Computed values

| Crystal | Space group | System | Method | Remark | Cell volume per atom [Å³/atom] | experiment |
|---|---|---|---|---|---|---|
| GaSiO3 | P-31m | - | r²SCAN | - | 11 | - |
| Hf5Zn4Al | P4/mmm | - | HSE12s+SOC | - | 18 | - |
| BaMn2F6 | P-31m | - | r²SCAN | - | 17 | - |
| K2BaIrO5 | Immm | at 8 gigapascals | r2SCAN-L | - | 15 | - |
| Cu3Mg | Pm-3m | - | optB86b-vdW | - | 13 | - |
| AgZnGaS3 | Cm | ε_biax = -2% in the (001) plane | r²SCAN | - | 20 | - |
| Cd5MgSe4Te2 | P3m1 | - | r²SCAN | - | 30 | - |
| La2Ru2PbSi | P4mm | - | r²SCAN | - | 24 | - |
| Sc3Li4Si4 | Immm | - | PET-OMat-S (machine-learned potential) | - | 16 | - |
| Nb4Ni3Rh5 | Pm | - | r²SCAN | - | 14 | - |
| Ca4S3 | R-3m | - | LDA | - | 25 | - |
| ZrTaNb | P3m1 | ε_biax = -2.4% in the (0001) plane | PBEsol | - | 18 | - |
| pseudobrookite magnesium dititanate | - | ε_biax = -0.8% in the (010) plane | PBEsol | - | 11 | unstrained MgTi2O5 (Cmcm): volume = 11.37 Å³/atom (diffraction) |
| Ni8AuCuSn2 | P3m1 | - | PBEsol | - | 12 | - |
| Ti2MnFe | P4/mmm | P4/mmm order with 67% unlike pairs | r²SCAN | doubtful | 13 | - |
| RuO4 | C2/c | at 1.5 GPa | r2SCAN+D3(BJ) | - | 14 | - |